wurtzite zinc(II) sulfide in P63mc, No. 186, biaxial ε∥ = -2%, (0001) plane by PBEsol → electron effective mass 0.18 mₑ [expt.: unstrained ZnS (P63mc): electron mass 0.28 m_e (experimental value quoted from Madelung's 1992 compilation)]